A15 Nb3Ge; PET-OMat-S (machine-learned potential); V/N 17.3 A^3/atom; vs experiment: volume = 17.25 Å³/atom (diffraction)
ZrCo2P2 (No. 164); MACE-MPA-0 (machine-learned potential); V/N 14.1 A^3/atom
FeIr2 (No. 164), uud state; AM05 (remark: doubtful); energy relative to the FM-initialized state -13.75 meV per Fe atom
V2SiN2S2 (No. 187); PET-MAD-S 1.6 (machine-learned potential); V/N 11.5 A^3/atom
MgY2Ag (Fm-3m); WC; density of states within about 0.2 eV of the Fermi energy 1.217 states/eV per atom; mean Fermi velocity ⟨vF⟩ 2.508 10⁵ m/s
PbCd2STe2 (No. 44); PET-OMat-S (machine-learned potential); V/N 36.2 A^3/atom
VCo5Al2 (No. 166); HISS (remark: doubtful: the run may have ended in a false, metastable or unconverged electronic or spin state); density of states within about 0.2 eV of the Fermi energy 0.331 states/eV per atom; electron spin polarization in an energy window around EF -17.44 %; largest local magnetic moment (spin contribution) 2.196 μB
Fe9Al2Pt (No. 164); DFT-PBEsol; calculated Eg 0.00 eV
Hf3V2In3 (No. 71); HSE03; calculated Eg 0.00 eV
AuCu2GeTe4 (No. 40); DFT (LDA); density of states within about 0.4 eV of the Fermi energy 0.427 states/eV per atom
CaNi2AlAs (No. 119); AM05 (remark: doubtful: it includes the strain energy of another functional's geometry); ΔHf -0.38 eV/atom
TaNb3Ni8 (P3m1), -0.5% biaxial strain in the (10-10) plane; DFT (r2SCAN); V/N 12.6 A^3/atom
CoPd5Si3 (I-4m2); DFT (LDA); ΔHf -0.62 eV/atom
HgZnSeTe (No. 9); hybrid DFT (HSE06); V/N 28.9 A^3/atom
CoPt2Pd5 (No. 139); DFT-PBEsol; calculated Eg 0.00 eV
Ba3SrZn3F14 (No. 157); HSE12s; calculated Eg (direct) 8.120 eV
Zr6IrSe2 (No. 189); DFT-PBEsol (remark: doubtful: the k-mesh, or the interpolation on it, may be too coarse); density of states within about 0.2 eV of the Fermi energy 0.571 states/eV per atom
NbGeC2 (No. 156), biaxial ε∥ = -2%, (0001) plane; DFT-PBEsol; calculated Eg 0.00 eV
BaCaSn2O6 (No. 38); DFT (r2SCAN); ΔHf -2.44 eV/atom
NaHf2N3 (No. 164); hybrid DFT (HSE06); effective mass of electrons 0.61 m₀
RbScGaF7 (Amm2); MACE-MPA-0 (machine-learned potential); V/N 14.1 A^3/atom
PbTi2SiO6 (No. 225), external pressure of 8 GPa; hybrid DFT (HSE06); calculated Eg (direct) 2.599 eV
ordered Ti0.75Hf0.25Mn (No. 69); SevenNet-0 (machine-learned potential); V/N 14.1 A^3/atom
Sn2Ge5Se7 (No. 166); DFT (r2SCAN); V/N 23.5 A^3/atom